K4Eu2UGe4O16 (P-1): calculated and measured properties

Volume: calculated: r2SCAN 16.39 Å³/atom | experiment: 16.24 Å³/atom (296 K, diffraction)